Computed values

PdSeBr in C2/m, #12, in the PdSBr lattice / MS2 / electron band mass: 0.41 m₀
CrNi7 in Fm-3m / BLYP / density of electronic states g(E) within roughly 0.2 eV on either side of the Fermi level: 1.688 states/eV per atom / spin polarization near the Fermi level: -18.31 % / largest on-site spin moment: 2.017 Bohr magnetons
tetradymite-type Bi2Se2Te, +3.6% strain applied along the [0001] axis / rVV10 / cell volume per atom: 32 Å³ per atom [measured: unstrained Bi2Se2Te (R-3m): volume 29.43 Å³/atom (diffraction)]
LaBiS in P4/nmm, #129, ε_biax = -2.4% in the (001) plane / HSE (remark: doubtful: the k-mesh, or the interpolation on it, may be too coarse) / density of electronic states g(E) within roughly 0.2 eV on either side of the Fermi level: 0.087 states/eV per atom
CBr4N2S3 in Pna21, #33 / optB88-vdW / directionally averaged hole effective mass (harmonic mean): 2.912 m₀
CO2 phase I, at p = 2 GPa / DFT-LDA (remark: doubtful) / directionally averaged hole effective mass (harmonic mean): 4.029 m₀
Cu3Al5 in C2/m, #12, at p = 8 GPa / GGA-PBEsol / cell volume per atom: 13 Å³ per atom
PtAgCu2 in P2/m, #10 / HSE12s / density of electronic states g(E) within roughly 0.2 eV on either side of the Fermi level: 0.226 states/eV per atom / average electron speed at the Fermi level: 10.88 10⁵ m/s
Au3Ni5 in I-4m2, #119, NSP calculation / vdW-DF-C09 / density of electronic states g(E) within roughly 0.4 eV on either side of the Fermi level: 2.000 states/eV per atom
Nb11Ru in Immm, #71, +1.5% strain applied along the [010] axis / r²SCAN / cell volume per atom: 18 Å³ per atom
Ba2RhPdSn4 in Amm2, +3% biaxial strain in the (100) plane / SevenNet-0 (machine-learned potential) / E_strain: 5.290 meV atom⁻¹ / average in-plane stress (tensile positive): 1.015 GPa
Sc4AsTeSeS in Imma, Imma order with 100% unlike pairs / DFT-LDA / bulk modulus K: 97 GPa
SrCaPd2Al4Si2 in C2, #5, biaxially strained by +2.4% in the (100) plane, cell otherwise fixed / r2SCAN+rVV10+SOC / computed band gap: 0.0 eV
B5PAs4 in R3m, #160 / r²SCAN / a-axis length: 3.349 angstrom / cell parameter along the c axis: 41.03 angstrom / ρ: 4.808 g cm⁻³ / mean distance to the closest neighbouring atom: 2.033 angstrom
CdGa2 in I4/mmm / HSE (remark: doubtful: it relaxed to a cell whose proportions differ from the given one's by over 8%) / density of electronic states g(E) within roughly 0.2 eV on either side of the Fermi level: 0.344 states/eV per atom / average electron speed at the Fermi level: 12.17 10⁵ m/s / c11: 44.10 GPa / c12: 60.89 GPa / c13: 50.54 GPa / c33: 41.20 GPa
Nb2V3Mo in R-3m, #166, biaxially strained by -3% in the (0001) plane, cell otherwise fixed / HSE (remark: doubtful: the average over energy may be far from the value at the Fermi level itself, and can even change the other way) / density of electronic states g(E) within roughly 0.2 eV on either side of the Fermi level: 0.355 states/eV per atom
C4Br4S3 in P-1, #2, ε_biax = +1.5% in the (010) plane / rVV10 / cell volume per atom: 23 Å³ per atom
Pb2Cd2SnSe5 in R3m, #160 / r²SCAN / computed band gap: 0.5 eV
MgYAu2 in Amm2 / WC (remark: doubtful: it relaxed to a cell whose proportions differ from the given one's by over 8%) / bulk modulus K: 93 GPa
BiNi2GaO6 in R3, #146 / HSE / largest on-site spin moment: 1.703 Bohr magnetons
VNi2Si3 in I-42d, #122 / SevenNet-l3i5 (machine-learned potential) / cell volume per atom: 13 Å³ per atom
Sn3SeTe2 in I4/mmm, +1% uniaxial strain along [001] / r²SCAN / a-axis length: 4.428 angstrom / cell parameter along the c axis: 18.93 angstrom / ρ: 6.176 g cm⁻³ / mean distance to the closest neighbouring atom: 3.079 angstrom / minimum first-shell coordination distance d_min of Sn: 3.025 angstrom / distance from Sn to its farthest first-shell neighbor: 3.262 angstrom
NiPd3Au2Sn8 in Pm, #6 / GGA-PBEsol / ΔEf: -0.4 eV per atom
CeNF in R-3m, #166, in the ThNF lattice / r²SCAN (remark: doubtful) / electron band mass: 7.69 m₀